We ran HSEsol on Ca3PBr3 (Pm-3m) (-1% uniaxial strain along [001]) and found that its computed lowest direct band-gap energy E_dir is 2.458 eV.
We ran DD-RSH-CAM on BaSr2CaSe4 (P2/m, #10) (-1% uniaxial strain along [100]) and found that its computed lowest direct band-gap energy E_dir is 3.570 eV.
We ran PBEsol on Cu2O (Pn-3m) (+3% biaxial strain in the (110) plane, other dimensions held) and found that its computed lowest direct band-gap energy E_dir is 0.392 eV. Experiment gives unstrained Cu2O (Pn-3m) a band gap of 2.1 eV (direct).
We ran HSE06 on coesite (SiO2) (C2/c) (-1.2% biaxial strain in the (100) plane) and found that its computed lowest direct band-gap energy E_dir is 8.080 eV. Measurements on unstrained SiO2 (P42/mnm) find an optical gap of 8.75 eV (single crystal, 290 K, optical absorption threshold).
When W3MoSe2Te6 (P3m1, #156) (+2.4% uniaxial strain along [1-100]) is calculated with r2SCANh, the computed lowest direct band-gap energy E_dir is 0.517 eV.
We ran r2SCAN+D3(BJ) on BAlAs2 (Pmm2, #25) (-3% biaxial strain in the (001) plane) and found that its computed lowest direct band-gap energy E_dir is 0.458 eV.
We ran HISS on ordered PbSe0.8Te0.2 (R-3m, #166) (at 8 GPa) and found that its computed lowest direct band-gap energy E_dir is 0.468 eV.
We ran HSE06 on AlVO4 (P2/c, #13) and found that its computed lowest direct band-gap energy E_dir is 2.937 eV.
When MgZn2HgTe4 (Pm, #6) is calculated with HSE06, the computed lowest direct band-gap energy E_dir is 1.439 eV.
We ran evGW0@r2SCAN on stannite Cu2CdGeSe4 (I-42m, #121) and found that its computed lowest direct band-gap energy E_dir is 0.412 eV. Measurements on it find a band gap of 1.2 eV (α, stannite type).
When AlIn5N6 (R3) is calculated with HSE06, the computed lowest direct band-gap energy E_dir is 1.290 eV.
When InAl4As4Sb (R3m, #160) is calculated with HSEsol, the computed lowest direct band-gap energy E_dir is 1.229 eV.
When ordered PbSe0.5Te0.5 (R-3m, #166) (-1.5% biaxial strain in the (0001) plane) is calculated with HSE06, the computed lowest direct band-gap energy E_dir is 0.923 eV, the energy relative to the unstrained structure is 3.179 meV per atom and the direction-averaged in-plane stress σip (positive for tension) is -1.080 GPa. In experiments on unstrained PbSe0.5Te0.5 (alloy, Fm-3m), the band gap is 0.3 eV (300 K, optical gap).
We ran WC on ordered ZnS0.25Se0.75 (I-42m, #121) (-1% uniaxial strain along [001]) and found that its computed lowest direct band-gap energy E_dir is 1.301 eV.
We ran DD-RSH-CAM on KZrPO5 (C2/c) and found that its computed lowest direct band-gap energy E_dir is 7.798 eV.
When MgZnO2 (C2/m) (at 2.5 GPa) is calculated with HSEsol, the computed lowest direct band-gap energy E_dir is 4.263 eV. In experiments on MgZnO2 (alloy, P63mc), the band gap is 4.5 eV (film).
We ran DD-r2SCANH on AgAl2S3I (Cm, #8) and found that its computed lowest direct band-gap energy E_dir is 3.748 eV.
When MgPb2I6 (C2/m) is calculated with HISS, the computed lowest direct band-gap energy E_dir is 3.574 eV.
We ran HSE06 on B3 AlAs (+3% shear strain between [001] and [110]) and found that its computed lowest direct band-gap energy E_dir is 2.722 eV. In experiments on unstrained AlAs (zincblende, F-43m), the smallest direct gap is 3.14 eV (300 K, transmission).
We ran HSE06 on AgLi2LaP2 (P-3m1) and found that its computed lowest direct band-gap energy E_dir is 0.903 eV.
We ran HSE06 on Cu2AlBS4 (I-4, #82) and found that its computed lowest direct band-gap energy E_dir is 3.023 eV.
We ran GW (G0W0 from LDA) on rock-salt CaSe (Fm-3m) and found that its computed lowest direct band-gap energy E_dir is 4.303 eV. Experiment gives it a smallest direct gap of 4.9 eV (NaCl type, single crystal, 2 K, direct gap at X point).
When γ-Ge3N4 is calculated with HSE06, the computed lowest direct band-gap energy E_dir is 3.517 eV.
We ran PBEsol on LaTiNO2 (I212121, #24) and found that its computed lowest direct band-gap energy E_dir is 1.364 eV.